First-principles data

Q: What does PBEsol give for orthorhombic Fe1 Mn1 Ni6 (Cmmm)?
A: The unit cell dimension a is 6.999 angstrom, the lattice constant b is 14.00 angstrom, the c-axis lattice parameter is 3.502 angstrom, the ρ is 8.961 g/cm^3 and the mean nearest-neighbour distance is 2.458 angstrom.

Task: estimate the PBE result for orthorhombic Al2 La1 O6 Sc1 (Imm2) (+1% uniaxial strain parallel to [001]).
Answer: strain energy 0.940 meV per atom and uniaxial stress (+ tensile, − compressive) 3.062 GPa

Q: What does MACE-MPA-0 (machine-learned potential) give for cubic Al1 Li2 Rh1 (F-43m) (+1.2% uniaxial strain parallel to [110])?
A: The atomic volume is 14 Å³ per atom.
When unstrained Al1 Li2 Rh1 (F-43m) is measured, the volume is 13.57 Å³/atom (diffraction).

Q: What does r2SCAN give for orthorhombic ordered Ge0.5SiSn0.5C (Imm2) (+0.75% equibiaxial strain in (010))?
A: The longest Sn bond length in the first coordination shell is 2.398 angstrom and the relative change in the (010) interplanar spacing is -0.608 %.

Task: estimate the LAK result for HfVN2 (P4/mmm) (on the lattice of HfNbN2).
Answer: density of states N(E) averaged over approximately E_F ± 0.2 eV 0.327 states/eV per atom, average electron speed at the Fermi level 4.537 10⁵ m/s, spin polarization near the Fermi level 47.46 % and maximum site-projected spin moment 1.986 μ_B

Task: estimate the PW91 result for a nanosheet of Hf3 Se5 Te1.
Answer: ionization potential 5.2 eV

Q: What does PET-OMAD-S (machine-learned potential) give for monoclinic Pd1 Pt3 Si4 (Pm) (-0.75% uniaxial strain parallel to [100])?
A: The strain energy is 0.339 meV per atom and the uniaxial stress (+ tensile, − compressive) is -0.892 GPa.

Q: What does PBEsol give for orthorhombic zirconium orthosilicate (ZrSiO4) (Cmmm) (lattice fixed to that of ZrGeO4)?
A: The lowest ω_opt(Γ) (< 0 if imaginary) is 71.80 cm-1.

Task: estimate the PBE result for tetragonal Al4 Cu1 Ni1 (P4/mmm).
Answer: atomic volume 16 Å³ per atom

Task: estimate the revPBE result for a nanosheet of ordered GaTe0.5Se0.5 (both in-plane lattice constants changed by +1%) (remark: doubtful).
Answer: ionization potential 5.5 eV

Task: estimate the PBEsol result for SiGe5N8 (Pm).
Answer: shortest N–neighbor distance in the first coordination shell 1.738 angstrom and longest N bond length in the first coordination shell 1.872 angstrom

Q: What does PET-OMAD-S (machine-learned potential) give for Al3PAs2 (Imm2) (remark: without LO-TO splitting)?
A: The highest optical phonon frequency at Γ is 413 cm-1.

Task: estimate the optB86b-vdW result for monoclinic ordered Sc0.75Al0.25N (Pm).
Answer: m_h* (harmonic average over directions) 0.415 m₀

Q: What does MS2 give for tetragonal perovskite BTO (at 5 GPa)?
A: The average electron effective mass is 0.64 m₀.
Experiment gives BaTiO3 (P4mm) at ambient pressure an electron mass of 6.5 m_e.

Q: What does PBEsol give for Pd3PtGe2Si2 (Pm) (+1% uniaxial strain along [100], other dimensions held)?
A: The mean nearest-neighbour distance is 2.462 angstrom, the shortest Ge–neighbor distance in the first coordination shell is 2.487 angstrom and the longest Ge bond length in the first coordination shell is 2.921 angstrom.

Task: estimate the Stillinger-Weber (force field) result for tetragonal ordered Cd0.8Hg0.2Se (I-4) (remark: without LO-TO splitting).
Answer: highest optical phonon frequency at Γ 254 cm-1

Task: estimate the MACE-MPA-0 (machine-learned potential) result for rhombohedral Al1 In1 O3 (R-3c) (lattice fixed to that of YAlO3).
Answer: lowest ω_opt(Γ) (< 0 if imaginary) -136.9 cm-1

Task: estimate the LDA result for monoclinic Ge4 N4 O1 S1 (Cm) (-1% uniaxial strain parallel to [010]).
Answer: m_h* (harmonic average over directions) 2.277 m₀, strain energy 0.851 meV per atom and uniaxial stress (+ tensile, − compressive) -1.684 GPa

Q: What does SevenNet-l3i5 (machine-learned potential) give for Zr4Hf4CN7 (Amm2) (at 5 GPa)?
A: The atomic volume is 12 Å³ per atom.

Q: What does r2SCAN give for SrCr3Bi4O12 (Im-3)?
A: The maximum site-projected spin moment is 3.470 μ_B.

Task: estimate the PBEsol result for monoclinic Al4 Ni3 (C2/m) (+1.2% equibiaxial strain in (100)).
Answer: unit cell dimension a 11.10 angstrom, lattice constant b 3.887 angstrom, c-axis lattice parameter 4.809 angstrom, ρ 4.786 g/cm^3, mean nearest-neighbour distance 2.391 angstrom and shortest Ni–neighbor distance in the first coordination shell 2.370 angstrom

Q: What does PET-MAD-S 1.6+D3(BJ) (machine-learned potential) give for wurtzite indium(III) arsenide?
A: The atomic volume is 28 Å³ per atom.
Measurements on InAs (F-43m) find a volume of 27.79 Å³/atom (diffraction).

Task: estimate the WC result for HfC (P63mc) (-1.5% biaxial strain in the (0001) plane, other dimensions held).
Answer: computed direct gap E_g,dir 0.760 eV

Task: estimate the PBEsol result for rhombohedral Al1 Ga1 O3 (R3c).
Answer: m_h* (harmonic average over directions) 1.504 m₀

Q: What does RPBE give for trigonal ordered BeZn0.5Cd1.5S0.5Se2.5 (P3m1)?
A: The formation energy per atom is -0.5 eV atom⁻¹.

Task: estimate the PBE result for In3AlP4 (Amm2) (+1% uniaxial strain along [010]).
Answer: unit cell dimension a 4.129 angstrom, lattice constant b 8.344 angstrom, c-axis lattice parameter 11.62 angstrom, ρ 4.108 g/cm^3, mean nearest-neighbour distance 2.484 angstrom and shortest Al–neighbor distance in the first coordination shell 2.420 angstrom

Task: estimate the PET-OMat-S (machine-learned potential) result for rhombohedral Co3 Ge1 Mo1 Si3 (R3).
Answer: formation energy per atom -0.3 eV atom⁻¹

Q: What does r2SCAN give for WSiGe (P3212) (-1.5% uniaxial strain along [0001])?
A: The average lateral strain is 0.480 %.

Task: estimate the rev-vdW-DF2 result for tetragonal Pb4 S1 Se4 Sn1 (I4mm) (+1% uniaxial strain parallel to [100]).
Answer: c-axis lattice parameter 30.48 angstrom, ρ 7.554 g/cm^3, mean nearest-neighbour distance 3.017 angstrom, shortest Pb–neighbor distance in the first coordination shell 2.976 angstrom, longest Pb bond length in the first coordination shell 3.143 angstrom and average lateral strain -0.368 %

Task: estimate the PBEsol result for tetragonal ordered In0.5Al0.5P (P-4m2) (-0.5% uniaxial strain parallel to [001]).
Answer: lowest ω_opt(Γ) (< 0 if imaginary) 96.19 cm-1 and average ε_∞ 9.538

Task: estimate the PBE result for trigonal Mo1 S8 V1 W2 (P3m1).
Answer: net magnetic moment μ 0.1 μB/atom

Task: estimate the vdW-DF-cx result for ZrAl (P4/mmm).
Answer: density of states N(E) averaged over approximately E_F ± 0.2 eV 0.745 states/eV per atom and average electron speed at the Fermi level 4.914 10⁵ m/s